DFT results

## PtNiGe2 in P21/c
PBEsol results
volume: 14.6 A^3/atom

## Sn in Ia-3, -1% uniaxial strain along [001]
PBEsol results
volume: 31.3 A^3/atom
lab value: unstrained Sn (I41/amd): volume 27.06 Å³/atom (298 K, diffraction)

## willemite-II Si3N4 in I-43d
LDA results
volume: 9.5 A^3/atom
lab value: Si3N4 (P63/m): volume 10.39 Å³/atom (200 K, diffraction)

## rhombohedral arsenic
PW91 results
volume: 22.6 A^3/atom
lab value: volume 21.30 Å³/atom (4 K, diffraction)

## Cs2TaNbO6 in Pmm2, -1.2% biaxial strain in the (001) plane
r2SCAN results
volume: 18.0 A^3/atom

## calcite lutetium orthoborate in R-3c, No. 167, under biaxial strain of -1% in the (0001) plane
r2SCAN results
volume: 11.3 A^3/atom
lab value: unstrained LuBO3 (R-3c): volume 11.31 Å³/atom (diffraction)

## Si (elemental silicon)
r2SCAN results
volume: 20.1 A^3/atom
lab value: volume 20.02 Å³/atom (diffraction)

## AlB2-type YB2 in P6/mmm, +1% biaxial strain in the (0001) plane
PBE results
volume: 12.3 A^3/atom
lab value: unstrained YB2 (P6/mmm): volume 12.12 Å³/atom (diffraction)

## sodium niobium nitride NaNbN2 in R-3m, No. 166, under biaxial strain of +2% in the (0001) plane
SCAN results
volume: 12.4 A^3/atom

## marcasite-type nickel diarsenide
revPBE results
volume: 17.4 A^3/atom
lab value: volume 16.29 Å³/atom (diffraction)

## PtFe2 in P-3m1
AM05 results
volume: 12.9 A^3/atom

## ZrHfSi2O8 in C2/m, No. 12
PBE results
volume: 10.4 A^3/atom

## Ga3InAs2Sb2 in P3m1, No. 156, under biaxial strain of +0.8% in the (0001) plane
PBE results
volume: 28.7 A^3/atom

## TiVO3 in R-3, -2% biaxial strain in the (0001) plane
SevenNet-0 (machine-learned potential) results
remark: not the ground state
volume: 10.7 A^3/atom

## AlB3N4 in Imm2, No. 44
revPBE+D3 results
volume: 9.6 A^3/atom

## TiGe3O8 in Immm
rigid-ion Morse (force field) results
volume: 9.7 A^3/atom

## Ta3SiC4 in P-43m, No. 215
PET-OMat-S (machine-learned potential) results
volume: 13.3 A^3/atom

## Fe-Pt-Co compound Fe2PtCo in Pmm2, No. 25
EAM (force field) results
volume: 11.9 A^3/atom

## Nb2Ta2As4SbP3 in Cm, No. 8
SevenNet-l3i5 (machine-learned potential) results
volume: 18.0 A^3/atom

## Pb3Zr2SnO9 in P4mm
PBEsol results
volume: 14.2 A^3/atom

## sodium lutetium zirconium oxide NaLuZr2O6 in Fm-3m, No. 225
MACE-MPA-0 (machine-learned potential) results
volume: 14.1 A^3/atom

## N-phase sodium metaniobate, under biaxial strain of +0.8% in the (0001) plane
WC results
volume: 12.1 A^3/atom
lab value: unstrained NaNbO3 (R3c): volume 11.93 Å³/atom (84 K, diffraction)

## Ru-Cu-Ni-Al compound Ru3Cu2NiAl6 in Cmmm, No. 65, uniaxially strained by -3.6% along [010]
PET-MAD-S 1.6 (machine-learned potential) results
volume: 12.7 A^3/atom

## SnSi6Ge7 in R3, +0.8% biaxial strain in the (0001) plane
PBEsol results
volume: 22.6 A^3/atom